First-principles data

| compound | space group | system | theory | remark | highest-frequency Γ mode without LO–TO splitting [cm-1] | experiment |
|---|---|---|---|---|---|---|
| C15 CaPd2 | No. 227 | - | r²SCAN | without LO-TO splitting | 250 | - |
| Co2PtGe | No. 225 | - | PBEsol | without LO-TO splitting | 218 | - |
| CdTe | P6222 | - | PBE+D3 | without LO-TO splitting | 167 | CdTe (F-43m): highest zone-centre phonon 141 cm⁻¹ (Raman scattering) |
| half-Heusler MgAuSn | F-43m | at 1.5 GPa | PET-MAD-S 1.6 (machine-learned potential) | without LO-TO splitting | 222 | - |
| CdZnSSe | Pmm2 | +0.75% biaxial strain in the (100) plane | Stillinger-Weber (force field) | without LO-TO splitting | 427 | - |
| CdZnTe2 | P3m1 | - | PBEsol | without LO-TO splitting | 175 | - |
| ordered In0.5Ga0.5P | No. 156 | - | LDA | without LO-TO splitting | 375 | In0.5Ga0.5P (alloy, F-43m): highest zone-centre phonon 372 cm⁻¹ (infrared transmission) |
| Mg3P2 | No. 164 | - | PET-OMat-S (machine-learned potential) | without LO-TO splitting | 331 | - |
| MoGeO4 | No. 119 | at 6 GPa | PBEsol | without LO-TO splitting | 746 | - |
| ordered Hf0.5Zr0.5O2 | No. 115 | - | PBEsol | without LO-TO splitting | 654 | - |
| ordered MgZr0.5Ti0.5O3 | No. 123 | - | SevenNet-l3i5 (machine-learned potential) | without LO-TO splitting | 886 | - |
| AlIn2N3 | No. 164 | on the lattice of AlSc2N3 | LDA | without LO-TO splitting | 694 | - |
| B2 KI | - | +2.4% biaxial strain in the (110) plane | PBEsol | without LO-TO splitting | 80 | KI (Fm-3m): highest zone-centre phonon 101 cm⁻¹ (film, far-infrared transmission) |
| AsSb3Se3Te3 | No. 160 | - | SevenNet-0+D3(BJ) (machine-learned potential) | without LO-TO splitting | 193 | - |
| CrCoBr4 | Cmmm | - | SevenNet-l3i5 (machine-learned potential) | without LO-TO splitting | 286 | - |
| GaTe | - | 2D sheet, +1% uniaxial strain in its plane, at right angles to a shortest lattice vector | PBEsol | without LO-TO splitting | 287 | - |
| ScAlO3 | P3m1 | at 10 GPa | SevenNet-0 (machine-learned potential) | without LO-TO splitting | 743 | - |
| GeS | - | 2D sheet | PBE | without LO-TO splitting | 334 | - |
| CsBr | No. 225 | on the lattice of CsCl | r²SCAN | without LO-TO splitting | 99 | unstrained CsBr (Pm-3m): highest zone-centre phonon 76.39 cm⁻¹ (measured phonon dispersion) |
| Pb4S3Se | Cmmm | +3% biaxial strain in the (001) plane, other dimensions held | PET-OMat-S (machine-learned potential) | without LO-TO splitting | 199 | - |
| cubic perovskite RbZnF3 | - | +1.5% biaxial strain in the (111) plane | r²SCAN+D3(BJ) | without LO-TO splitting | 370 | - |
| AlSb | F-43m | - | PET-MAD-S 1.6 (machine-learned potential) | without LO-TO splitting | 305 | highest zone-centre phonon 319 cm⁻¹ (infrared reststrahlen reflectivity) |
| TaNb6C7 | No. 187 | - | PET-MAD-S 1.6 (machine-learned potential) | without LO-TO splitting | 598 | - |
| TaCu | P-6m2 | - | LDA | without LO-TO splitting | 221 | - |